DFT results

| formula | symmetry | functional | volume per atom [Å³ per atom] | experiment |
|---|---|---|---|---|
| Sc₃Ni₄Si₄ | Immm | DFT (r2SCAN) | 14 | - |
| Ca(H₂PO₄)₂·H₂O | P1̄ | HSE06+D3 | 10 | volume = 10.47 Å³/atom (diffraction) |